{"compound": "Ca3Mg2Ag", "space_group": "P4/mmm", "system": "Zn substituting for Mg, 1 in 8", "method": "r²SCAN", "D(E) averaged from about 0.4 eV below to about 0.4 eV above EF [states/eV per atom]": 0.710}
{"compound": "BaNiSnGe2", "space_group": "Fmm2", "method": "PBEsol+DMFT", "largest long-lived d-shell local moment in the paramagnetic state [μB]": 0.046, "largest instantaneous d-shell magnetic moment [μB]": 0.973, "m*/m_band": 1.117}
{"compound": "NaCl-type SrSe", "method": "LDA", "V/N [A^3/atom]": 28.7, "observed": "volume 30.23 Å³/atom (diffraction)"}
{"compound": "TaMoN2", "space_group": "P-3m1", "system": "(11-20) surface, 5.7 Å thick", "method": "r²SCAN", "surface energy [J m-2]": 2.45}
{"compound": "In5AlAs4Sb2", "space_group": "P1", "method": "r²SCAN", "length of lattice vector a [Å]": 4.372, "lattice parameter b [Å]": 7.185, "cell length c [Å]": 11.53}
{"compound": "V3Ru3Ga2", "space_group": "R3m", "method": "PET-OMAD-S (machine-learned potential)", "incompressibility [GPa]": 223}
{"compound": "TiRu2Al", "space_group": "P4/mmm", "system": "(110) surface, 8.5 Å thick", "method": "LDA", "D(E) averaged from about 0.2 eV below to about 0.2 eV above EF [states/eV per atom]": 0.685}
{"compound": "Ba2Pt3CuGe4", "space_group": "P-4m2", "system": "neutral antisite Ge on the Pt sublattice (Ge_Pt) (5-fold site), 30 atoms per supercell", "method": "r2SCAN+SOC", "D(E) averaged from about 0.4 eV below to about 0.4 eV above EF [states/eV per atom]": 0.458}
{"compound": "Mn2ReCdGe2", "space_group": "Cccm", "method": "PBEsol", "D(E) averaged from about 0.4 eV below to about 0.4 eV above EF [states/eV per atom]": 0.822, "spin polarisation of the electronic states near the Fermi level [%]": 2.88, "arithmetic mean of the Voigt and Reuss shear moduli [GPa]": 68.38, "Hill Young's modulus EH [GPa]": 174.4, "max. Γ phonon freq. (computed cell) [cm⁻¹]": 297.2, "largest on-site spin moment [μB]": 2.369}
{"compound": "HfTaAu", "space_group": "P4/nmm", "system": "(100) surface, 5.1 Å thick", "method": "HSE06", "workfunction [eV]": 3.84}
{"compound": "InGaCrAlO6", "space_group": "R3", "method": "PBEsol+DMFT", "largest long-lived d-shell local moment in the paramagnetic state [μB]": 2.930, "largest instantaneous d-shell magnetic moment [μB]": 3.062}
{"compound": "SrMg2Pd", "space_group": "Cmcm", "system": "La at the Sr position (La_Sr), substitution level 1/8", "method": "r²SCAN", "remark": "doubtful: the k-mesh, or the interpolation on it, may be too coarse", "length of lattice vector a [Å]": 4.363, "lattice parameter b [Å]": 11.16, "cell length c [Å]": 8.237}
{"compound": "NiCu8Ga6", "space_group": "R-3", "method": "LDA", "D(E) averaged from about 0.4 eV below to about 0.4 eV above EF [states/eV per atom]": 0.313}
{"compound": "Sn2NiF6", "space_group": "P-3", "system": "free-standing 2D crystal, layer number N = 1", "method": "r²SCAN", "conduction-band effective mass [m0]": 2.64}
{"compound": "ordered Hf0.875Ti0.125C", "space_group": "P4/mmm", "system": "P at the C position (P_C) (site 1 of 4), substitution level 1/16", "method": "rVV10", "D(E) averaged from about 0.4 eV below to about 0.4 eV above EF [states/eV per atom]": 0.161}
{"compound": "Ca8PN4", "space_group": "F-43m", "system": "C at the N position (C_N), dopant: C, 25%", "method": "r²SCAN", "length of lattice vector a [Å]": 10.67, "mean dopant–neighbour distance over the 6 closest atoms [Å]": 2.535, "change in average atomic volume [%]": 3.365}
{"compound": "15R-ZnS", "system": "(11-20) surface, 3.8 Å thick", "method": "PBEsol", "surface energy [J m-2]": 0.41}
{"compound": "Ag2Al", "space_group": "P4/nmm", "system": "(001) surface, 12.0 Å thick", "method": "EAM (force field)", "surface energy [J m-2]": 1.12}
{"compound": "Ga2Ge2O7", "space_group": "C2/m", "method": "SevenNet-0 (machine-learned potential)", "remark": "without LO-TO splitting", "ω_max(Γ) [cm⁻¹]": 1006}
{"compound": "Ni6In2C", "space_group": "P4/mmm", "system": "neutral Ni-site vacancy (V_Ni) (12-fold site), 36 atoms per supercell", "method": "r²SCAN", "D(E) averaged from about 0.4 eV below to about 0.4 eV above EF [states/eV per atom]": 0.593}
{"compound": "ordered In0.8Al0.2N", "space_group": "I-4m2", "system": "(100) surface, 6.9 Å thick", "method": "SCAN", "remark": "doubtful: the cells may differ in a second way, such as a distortion that only some of them made, so their differences needn't come from the stated change", "IP [eV]": 5.40}
{"compound": "In3AlP3Sb", "space_group": "Pm", "method": "HISS", "computed maximum bandgap in the neighbourhood of the Fermi energy [eV]": 0.836, "computed gap between the highest occupied and lowest unoccupied levels [eV]": 0.836}
{"compound": "HfZrMnFe", "space_group": "F-43m", "system": "neutral antisite Zr on the Mn sublattice (Zr_Mn), 32-atom supercell, referenced to the pure elements", "method": "MACE-MPA-0 (machine-learned potential)", "energy of formation [eV]": 1.85}
{"compound": "Ca4AlSn3", "space_group": "I4/mcm", "method": "PBEsol", "incompressibility [GPa]": 43}
{"compound": "Ni2SeTe2", "space_group": "P-1", "system": "(001) surface, 14.9 Å film", "method": "r²SCAN", "workfunction [eV]": 4.79}
{"compound": "Sc3Rh", "space_group": "Pnma", "system": "(010) surface, 8.4 Å thick", "method": "r2SCAN+SOC", "D(E) averaged from about 0.2 eV below to about 0.2 eV above EF [states/eV per atom]": 1.347}
{"compound": "Bi2Si3O9", "space_group": "P63/m", "method": "MACE-MPA-0+D3(BJ) (machine-learned potential)", "enthalpy of formation [eV atom⁻¹]": -2.49}
{"compound": "Ba2PbF6", "space_group": "Immm", "system": "(100) surface, 8.6 Å thick", "method": "r²SCAN", "computed minimum vertical band gap [eV]": 5.746}
{"compound": "BiSBr", "space_group": "P21/m", "method": "r2SCAN+D3(BJ)", "V/N [A^3/atom]": 30.4, "observed": "BiSBr (Pnma): volume 26.00 Å³/atom (diffraction)"}
{"compound": "ordered W0.2Mo0.8S0.8Se1.2", "system": "Sb at the Se position (Sb_Se) (site 1 of 6) in a sheet, substitution level 1/12", "method": "MS1", "remark": "doubtful", "conduction band minimum below the vacuum level [eV]": 5.53}
{"compound": "Ir2Sn3", "space_group": "C2/c", "system": "(100) surface, 9.9 Å thick", "method": "HSE12", "D(E) averaged from about 0.2 eV below to about 0.2 eV above EF [states/eV per atom]": 0.257}
{"compound": "Cu3Au-type VPt3", "system": "Al at the vanadium position (Al_V), substitution level 1/8", "method": "PBEsol+DMFT", "largest long-lived d-shell local moment in the paramagnetic state [μB]": 1.339, "largest instantaneous d-shell magnetic moment [μB]": 2.202}